| Crystal | Space group | Functional | Remark | Largest atomic spin magnetic moment [Bohr magnetons] | measured |
|---|---|---|---|---|---|
| CrReO4 | P-43m | DFT-PBEsol | doubtful: the moment doesn't fit the electron count, so bands are partly filled on this k-mesh | 2.925 | CrReO4 (C2/m): ordered moment 1.91 μB (for Cr, 2 K, neutron powder diffraction) |